Calculated properties

PET-OMat-S+D3(BJ) (machine-learned potential) run on cubic TeZn finished: average volume per atom = 28.2 A^3/atom; vs experiment: volume = 28.22 Å³/atom (diffraction)